DFT results

Calculations on BaGeAs2O8 (C2/m) with DFT (PBEsol) yield an incompressibility of 65 GPa.

With DFT (PBEsol), we obtain for Al4CoSc2Ge2 (I4/mmm) (-3.6% (100) biaxial strain, out-of-plane dimension fixed) a N(E) within ~0.2 eV of EF of 0.268 states/eV per atom, an E(ε) − E(0) of 38.90 meV atom⁻¹ and an average in-plane stress (σxx + σyy)/2 (tensile > 0) of -11.43 GPa.

With MS-B86bl, we obtain for SnIr (R-3m) (remark: doubtful: it includes the strain energy of another functional's geometry) a formation energy from the elements of 0.1 eV per atom.

Calculations on Al3Ni2Co (P4/mmm) (with the lattice vectors of CoNi2Ga3) with DFT (PBEsol) yield an aggregate shear-wave velocity VS of 3.779 km s⁻¹ and a Debye temperature from elastic constants of 551.8 K.

Calculations on Ag6Co (R-3m) with DFT (PBEsol) yield a magnetization M of 0.2 μB per atom.

Calculations on N (R-3c) (at a pressure of 1 GPa) with GW (G0W0@HSE06) yield a calculated minimum direct band gap of 13.49 eV. Measurements on N2 (Pa-3) find an optical gap of 8.5 eV (film, 6 K, VUV absorption).

With DFT (r2SCAN), we obtain for Al4InSb5 (Imm2) a lattice parameter along the a axis of 4.418 angstrom, a lattice constant b of 22.10 angstrom, a c of 6.248 angstrom, a volumetric mass density of 4.528 g cm⁻³ and an average nearest-neighbor distance of 2.685 angstrom.

Calculations on Fe2BaSi (P63/mmc) with DFT-LDA (remark: doubtful: it includes the strain energy of another functional's geometry) yield a formation energy from the elements of -0.2 eV per atom.

With DFT-LDA, we obtain for V3BaO8 (C2/m) (remark: doubtful: it includes the strain energy of another functional's geometry) a formation energy from the elements of -2.9 eV per atom.

With DFT (r2SCAN), we obtain for FeTaAs (P-62m) (remark: doubtful: it relaxed to a cell whose proportions differ from the given one's by over 8%) a N(E) within ~0.2 eV of EF of 0.372 states/eV per atom, a spin polarisation near the Fermi level of 20.87 %, a Voigt–Reuss–Hill shear modulus of 80.52 GPa, a VRH Young's modulus of 212.9 GPa, an elastic stiffness c11 of 273.8 GPa and an elastic stiffness c12 of 140.2 GPa.

With hybrid DFT (HSE06), we obtain for Ga3Cu2NiZrSc2 (Cm) a calculated band-gap energy of 0.0 eV.

With DFT (PBEsol), we obtain for ZnO ((10-10) in-plane biaxial strain of +1.2%) a calculated band-gap energy of 0.7 eV. As measured, unstrained ZnO (wurtzite, P63mc) has a band gap of 3.2 eV.